Simulation summary

Q: What does PET-OMat-S (machine-learned potential) give for Zr2Hf2CN3 [Cm] (4:4 superlattice)?
A: The atomic volume is 12.1 Å³ per atom.

Q: What does r2SCAN give for MoWO6 [P21/m] (2 + 2 superlattice)?
A: The atomic volume is 14.0 Å³ per atom.

Task: estimate the PBEsol result for ScTaRuFe [P4mm].
Answer: atomic volume 14.9 Å³ per atom

Task: estimate the revPBE result for CaPbCl4 [R-3m] (1 + 1 superlattice).
Answer: atomic volume 28.5 Å³ per atom

Task: estimate the r2SCAN result for NbWAlC [P63mc].
Answer: atomic volume 13.8 Å³ per atom

Task: estimate the PBEsol result for Sn6SiGe [P-4m2] (1:1 superlattice).
Answer: atomic volume 31.2 Å³ per atom

Q: What does LDA give for Sn2WZrSe4S4 [P2] (2:2 superlattice)?
A: The atomic volume is 23.1 Å³ per atom.

Measurements on Ca (Fm-3m) find a volume of 43.93 Å³/atom (298 K, diffraction).
Q: What does PET-MAD-S 1.6 (machine-learned potential) give for α-Ca?
A: The atomic volume is 43.1 Å³ per atom.

Task: estimate the MACE-MPA-0+D3(BJ) (machine-learned potential) result for GaAlAs2 [P3m1] (2:2 superlattice).
Answer: atomic volume 22.9 Å³ per atom

Task: estimate the LDA result for GaAlIn2P2As2 [P1] (2:2 superlattice).
Answer: atomic volume 23.8 Å³ per atom

Q: What does PBE give for Al2AsSb [R3m]?
A: The atomic volume is 26.8 Å³ per atom.

Q: What does PBE give for cubic SnKI3?
A: The atomic volume is 49.2 Å³ per atom.

Q: What does MACE-MPA-0 (machine-learned potential) give for ZnMgO2 [P-4m2]?
A: The atomic volume is 12.3 Å³ per atom.

Q: What does PBE give for Zn6SSe5 [Cm]?
A: The atomic volume is 23.0 Å³ per atom.

Task: estimate the r2SCAN result for Hf2CN [C2/m].
Answer: atomic volume 12.1 Å³ per atom

Task: estimate the SevenNet-0 (machine-learned potential) result for GaScN2 [P4/mmm].
Answer: atomic volume 10.8 Å³ per atom

Q: What does PBE give for Cs2WBr3Cl3 [R-3m] (2 + 2 superlattice)?
A: The atomic volume is 35.5 Å³ per atom.

Task: estimate the MACE-MPA-0 (machine-learned potential) result for IrRu [P4/mmm] (1:1 superlattice).
Answer: atomic volume 14.2 Å³ per atom

Q: What does PBE give for AlGaSc2O6 [R3]?
A: The atomic volume is 10.5 Å³ per atom.

Q: What does GFN1-xTB (tight binding) give for NiCoSi4 [P4/mmm] (1:1 superlattice)?
A: The atomic volume is 14.1 Å³ per atom.

As measured, CsI (Pm-3m) has a volume of 47.62 Å³/atom (diffraction).
Q: What does AM05 give for CsCl-type CsI [Pm-3m]?
A: The atomic volume is 49.4 Å³ per atom.

Q: What does PBEsol give for W2Ta2CN [P2/m]?
A: The atomic volume is 12.8 Å³ per atom.

Task: estimate the PET-OMat-S (machine-learned potential) result for PdPt3Si4 [Pm].
Answer: atomic volume 15.3 Å³ per atom

Task: estimate the PBE result for GaInP2 [Pca21] (2:2 superlattice).
Answer: atomic volume 23.5 Å³ per atom